## PbBa2Sb2 [Cmc21]
PET-OMat-S (machine-learned potential) results
E_form: -0.77 eV atom⁻¹

## Ta3Se8 [R-3]
PBEsol results
E_form: -0.38 eV atom⁻¹

## hcp Ag
revPBE+D3(BJ) results
cell volume per atom: 16.5 A^3/atom
measured: volume = 17.81 Å³/atom (diffraction)

## AlGa2Sc3N6 [Cm], at 4 GPa
PBE results
average electron effective mass: 0.34 m₀

## ordered VSnS3.5Se0.5 [Cm], no spin
revPBE results
electronic density of states near the Fermi level (within about 0.4 eV): 0.532 states/eV per atom

## Al2NiRu [P4mm], +1% uniaxial strain along [001]
PBE results
cell volume per atom: 13.0 A^3/atom

## MoSi3C4 [P3m1]
GFN1-xTB (tight binding) results
cell volume per atom: 12.0 A^3/atom

## VLaSr2O6 [I4/m]
PBE+U results
cell volume per atom: 14.6 A^3/atom

## ordered W0.5Mo0.5Se2, 2D sheet
r2SCAN results
calculated direct gap Eg,dir: 1.720 eV

## CdAu [P-6m2]
revPBE results
remark: doubtful
mean carrier speed at the Fermi energy: 12.18 10⁵ m/s

## MoNb3S8 [Pmm2], +1% uniaxial strain along [001]
GFN1-xTB (tight binding) results
remark: doubtful: it relaxed to a cell whose proportions differ from the given one's by over 8%
cell volume per atom: 17.1 A^3/atom

## ordered W0.5Mo0.5IrCo2 [Amm2], +3.6% shear strain between [001] and [100]
r2SCAN results
net magnetic moment μ: 0.42 μB/atom

## Ba2TiSnO6 [Pmm2], at 3 GPa
PET-MAD-S 1.6+D3(BJ) (machine-learned potential) results
cell volume per atom: 13.2 A^3/atom

## ordered Hf0.5Ti0.5C [C2/m], +2.4% biaxial strain in the (100) plane
PET-OMAD-S (machine-learned potential) results
cell volume per atom: 11.5 A^3/atom

## ordered W0.375Mo0.625N [Cm], +0.5% uniaxial strain along [001]
PBE results
cell volume per atom: 10.2 A^3/atom

## NaHTeO4 [P21/c], on the lattice of NaHSeO4
LAK results
calculated electronic band gap: 3.21 eV

## InLiH2F2 [R3m], at 8 GPa
PBEsol results
unit-cell parameter a: 3.793 Å
cell parameter along the c axis: 13.95 Å
density: 4.638 g/cm³
mean NN distance: 1.849 Å

## CuSb2GaTe5 [P3m1], +2.4% biaxial strain in the (0001) plane
PBE+D3(BJ) results
electronic density of states near the Fermi level (within about 0.2 eV): 0.321 states/eV per atom
mean in-plane normal stress in the tension-positive convention: 1.650 GPa

## ordered MoS1.25Se0.25Te0.5 [P3m1], at 3 GPa
PBE+D3(BJ) results
cell volume per atom: 18.1 A^3/atom

## VO [I-4m2]
LDA results
density: 5.601 g/cm³
mean NN distance: 1.922 Å
unit-cell parameter a: 2.687 Å
cell parameter along the c axis: 5.496 Å
average V-site bond length (4 nearest neighbors): 1.922 Å
measured: VO (rock-salt, Fm-3m): density = 5.758 g/cm³ (287 K)

## InAg3O2 [Pmma]
MACE-MPA-0 (machine-learned potential) results
cell volume per atom: 19.3 A^3/atom

## ScVCl8 [P2]
PBE results
calculated direct gap Eg,dir: 0.573 eV

## wurtzite AlN [P63mc], -1.5% biaxial strain in the (0001) plane
MACE-MPA-0 (machine-learned potential) results
elastic strain energy: 6.749 meV atom⁻¹
mean in-plane normal stress in the tension-positive convention: -6.980 GPa

## rock-salt InN [Fm-3m]
PBEsol results
polycrystalline Poisson's ratio ν (Hill average): 0.255
polycrystalline longitudinal sound velocity: 6.123 km/s
vt (polycrystal): 3.510 km/s
Debye temperature from elastic constants: 499.4 K
measured: InN (wurtzite, P63mc): Debye temperature = 660 K (calorimetric, calorimetry)

## rock salt ScN, +4.5% biaxial strain in the (001) plane
PBEsol results
cell volume per atom: 12.0 A^3/atom
measured: unstrained ScN (Fm-3m): volume = 11.39 Å³/atom (diffraction)

## GdBeKF6 [P21/m]
PBE+U results
largest atomic spin magnetic moment: 6.840 μB

## CdBrI, 2D sheet, +1.6% biaxial strain in its plane
revPBE results
calculated electronic band gap: 2.79 eV

## LaIr2Si2 [P4/nmm], +1% uniaxial strain along [001]
PBE results
remark: doubtful
electronic density of states near the Fermi level (within about 0.2 eV): 0.614 states/eV per atom

## gahnite (Al2ZnO4)
optB88-vdW results
remark: doubtful: it includes the strain energy of another functional's geometry
E_form: -2.93 eV atom⁻¹
measured: formation enthalpy = -2067 kJ/mol (cubic)

## NaK2Cl3 [P-3m1], +1.5% biaxial strain in the (0001) plane, other dimensions held
PBEsol results
remark: without LO-TO splitting
highest optical phonon frequency at Γ: 194 1/cm

## Fe2Co3Ni3 [P-4m2], +1% biaxial strain in the (001) plane
PET-OMat-S (machine-learned potential) results
elastic strain energy: 1.235 meV atom⁻¹
mean in-plane normal stress in the tension-positive convention: 1.779 GPa

## PtSnSe4, 2D sheet, +1.5% biaxial strain in its plane
PBE results
elastic strain energy: 4.609 meV atom⁻¹
average in-plane stress σ2D (+ tensile, − compressive): 1.163 N/m